DFT results

Crystal	Space group	Functional	E<sub>f</sub> [eV per atom]	measured
zincblende BeS	F-43m	revTPSS	-1.10	formation enthalpy -233 kJ/mol (298 K, thermochemical tables)
Na3Sn2ClF6	R-3c	HSE	-2.44	-
LiSrAl<sub>3</sub>N<sub>4</sub>	P-1	r²SCAN	-1.37	-
TlCr<sub>5</sub>Se<sub>8</sub>	C2/m	LAK	-0.80	-